Computed values

MoSe<sub>2</sub>, two-dimensional structure, under an in-plane biaxial strain of -3% by DFT-PBEsol → lowest optical-branch frequency at the BZ center (negative for an imaginary mode) 169.6 cm⁻¹
rock-salt NbC by optB88-vdW → mean atomic volume 11.4 Å^3/atom [measured: volume = 11.16 Å³/atom (diffraction)]